DFT results

formula & symmetry & system & method & result & measured \\
\hline
SnZn$_2$SiAs$_4$ & I$\bar{4}$, No. 82 & - & r2SCAN & unit-cell parameter a 5.732 Å; c-axis length 11.36 Å; ρ 5.137 g/cm3; average nearest-neighbor distance ⟨d$_{NN}$⟩ 2.426 Å & - \\
CdZnMg$_4$O$_6$ & C2, No. 5 & +1% strain applied along the [010] axis & HSE06 & unit-cell parameter a 5.296 Å; length of lattice vector b 9.243 Å; c-axis length 5.277 Å; ρ 5.067 g/cm3; average nearest-neighbor distance ⟨d$_{NN}$⟩ 2.082 Å; distance from cadmium to the closest atom in its first coordination shell 2.261 Å & - \\
InSbSe$_3$ & P3m1, No. 156 & - & r2SCAN+D3(BJ) & unit-cell parameter a 3.997 Å; c-axis length 9.560 Å; ρ 5.946 g/cm3; average nearest-neighbor distance ⟨d$_{NN}$⟩ 2.755 Å & InSbSe3 (α, orthorhombic): density = 6.07 g/cm³ \\
ferroelectric orthorhombic ZrO$_2$ & - & +1.5% (010) biaxial strain & HSE06 & unit-cell parameter a 5.348 Å; length of lattice vector b 5.013 Å; c-axis length 5.162 Å; ρ 5.914 g/cm3; average nearest-neighbor distance ⟨d$_{NN}$⟩ 2.063 Å; distance from oxygen to the closest atom in its first coordination shell 2.032 Å & ZrO2 (Pca21): a = 5.26, b = 5.068, c = 5.077 Å (diffraction, on the paper's own axes); unstrained ZrO2 (phase not stated): density = 6.1 g/cm³ (ceramic, approximate value) \\